Simulation summary

Within DFT-PBEsol, Ti5Ga2N3 (R-3m, rhombohedral) (at 4 gigapascals) is found to have an electronic DOS in a window of about ±0.2 eV centered on the Fermi energy of 0.501 states/eV per atom.

Within DFT (LDA), lithium aluminum selenide (LiAlSe2) (I-42d, tetragonal) (-1.6% [100] uniaxial strain) is found to have a conduction-band effective mass of 0.38 m₀.

BaSrLiRuO6 (F-43m, cubic) was studied in DFT-HSE06, where its softest optical mode frequency at q = 0 (negative if unstable) equals -28.93 cm⁻¹.

Within DFT-r2SCAN, ScRu2BP (Cmcm) is found to have an average volume per atom of 14.2 Å3/atom.

Within PET-OMat-S (machine-learned potential), AuPbBi (P3m1, trigonal) ((0001)-plane biaxial strain: +2%) is found to have an average volume per atom of 31.0 Å3/atom.

Au2AsPS8 (P-4) was studied in MACE-MPA-0 (machine-learned potential), where its single-crystal elastic constant C44 equals 4.67 GPa, its Poisson's ratio from the Hill-averaged bulk and shear moduli equals 0.282, its aggregate compressional wave velocity VP equals 2.553 km/s, its transverse wave speed cT in a polycrystalline solid equals 1.406 km/s and its Debye characteristic temperature from elastic data equals 163.6 K.

ZnBe4S2Se3 (I-4m2, tetragonal) was studied in DFT-r2SCAN (remark: doubtful), where its conduction-band effective mass equals 0.38 m₀.

Within DFT-PBEsol, TaCo2Al (Fm-3m) is found to have an orbital moment m_orb of the most strongly magnetic element of 0.053 Bohr magnetons.

Cs2K4I5Br (Amm2, orthorhombic) (strained +5.4% in shear between [001] and [010]) was studied in HISS+SOC, where its calculated band gap equals 4.82 eV.

Experiment gives SrCl2 (Fm-3m) a band gap of 7.5 eV (Cl K and L2). strontium chloride (SrCl2) (R-3m, rhombohedral) was studied in HSE06+D3, where its calculated band gap equals 6.49 eV.

Ta3Cr7FeAl (P3m1, trigonal) was studied in SOGGA, where its electronic DOS in a window of about ±0.4 eV centered on the Fermi energy equals 0.898 states/eV per atom.

Ba2Pd3O5 (Cmmm, orthorhombic) was studied in OFR2, where its electronic DOS in a window of about ±0.2 eV centered on the Fermi energy equals 0.635 states/eV per atom.

Within DFT-r2SCAN, Cu6InSn (P-6m2, hexagonal) is found to have an electronic DOS in a window of about ±0.2 eV centered on the Fermi energy of 0.280 states/eV per atom.

Within DFT-PBEsol, InFeGaF6 (C2, monoclinic) (AFM ↑↑↓↓) is found to have a calculated band gap of 0.21 eV.

Within DFT-PBEsol, AgGaClBr3 (P1, triclinic) is found to have a conduction-band effective mass of 0.40 m₀.

Mg4TaAg5 (P4/mmm, tetragonal) was studied in DFT-r2SCAN, where its average volume per atom equals 17.7 Å3/atom.